Calculated properties

1. aluminum tin sulfide Al2SnS (I-42d, #122): DFT-LDA (remark: without LO-TO splitting) top optical phonon 353 cm-1
2. Li2AgAsS4 (I-42m): PET-MAD-S 1.6 (machine-learned potential) (remark: without LO-TO splitting) top optical phonon 400 cm-1
3. Al5C3N (P63mc, #186), +1% biaxial strain in the (0001) plane: r²SCAN (remark: without LO-TO splitting) top optical phonon 894 cm-1; vs lab value: unstrained Al5C3N (P63mc): highest zone-centre phonon = 855 cm⁻¹ (powder, Raman backscattering)
4. Sn7S2Se2Te3 (R-3m): r²SCAN (remark: without LO-TO splitting) top optical phonon 210 cm-1
5. strontium gallium thallium sulfide SrGaTlS4 (P4/nbm, #125): GGA-PBEsol (remark: without LO-TO splitting) top optical phonon 348 cm-1
6. strontium orthovanadate (R-3m, #166), +3% biaxial strain in the (10-10) plane: r²SCAN (remark: without LO-TO splitting) top optical phonon 877 cm-1
7. NbVW2 (F-43m): HSE (remark: without LO-TO splitting) top optical phonon 282 cm-1
8. Be4CdS2Se3 (Imm2, #44), +3% uniaxial strain along [010]: GGA-PBEsol (remark: without LO-TO splitting) top optical phonon 583 cm-1
9. TlPS2Se2 (P1, #1): GGA-PBEsol (remark: without LO-TO splitting) top optical phonon 521 cm-1
10. copper gallium chloride CuGaCl4 (I-4, #82): r²SCAN (remark: without LO-TO splitting) top optical phonon 358 cm-1
11. Al2Ga4N4SbP (Cm, #8): GGA-PBEsol (remark: without LO-TO splitting) top optical phonon 656 cm-1
12. Rb2PoCl6 (I4/m): GGA-PBEsol (remark: without LO-TO splitting) top optical phonon 281 cm-1
13. nickel palladium zinc arsenide NiPdZn2As2 (P-4m2, #115), +1.5% uniaxial strain along [100]: r²SCAN (remark: without LO-TO splitting) top optical phonon 232 cm-1
14. Hf-Bi compound HfBi2 (P4/nmm, #129): HSE (remark: without LO-TO splitting) top optical phonon 152 cm-1
15. strontium magnesium antimonide SrMgSb (I4/mmm, #139), at 4 GPa: GGA-PBEsol (remark: without LO-TO splitting) top optical phonon 252 cm-1
16. rubidium actinium sulfide RbAcS2 (P63/mmc, #194): SevenNet-0 (machine-learned potential) (remark: without LO-TO splitting) top optical phonon 237 cm-1